DFT results

formula, symmetry, system, method, remark, result, experiment
TaWGe2Si2, C2/m, -, r²SCAN, -, electron-phonon coupling constant λ 0.252; electrons' mean free path at 300 K 11.97 nm, -
chalcopyrite CuAlS2, I-42d, -, r²SCAN, -, lattice constant a 5.293 Å; lattice constant c 10.46 Å; density 3.503 g/cm³; mean distance to the nearest neighbour 2.272 Å, "a = 5.323 Å, density = 3.47 g/cm³ (chalcopyrite)"
ordered AlTe0.25Se0.25S0.5, "R3m, rhombohedral", -, PET-MAD-S 1.6+D3(BJ) (machine-learned potential), -, volume 24.6 Å³ per atom, -
Cu4Hg2SiGeS8, Pm, -, r²SCAN+rVV10, -, volume 19.3 Å³ per atom, -
Sn3TeSe8, "R-3m, rhombohedral", "[11-20], [0001] shear strain component = +1.5%", r²SCAN+D3(BJ)-ATM, -, energy relative to the unstrained cell 0.134 meV/atom; shear stress 0.108 GPa, -
Bi3SbSe2Te4, "Pm, monoclinic", -, HSE06+D3(BJ), -, electron effective mass 0.09 electron masses, -
MoSnO4, "P2_13, cubic", biaxially strained by +3% in the (001) plane, r²SCAN+SOC, -, calculated smallest direct gap 3.230 eV, -
MgB2SeS3, "Cm, monoclinic", "(100) biaxial strain, ε_∥ = +2.25%, ε_⊥ = 0", HSE, without LO-TO splitting, highest zone-center phonon 783 cm⁻¹, -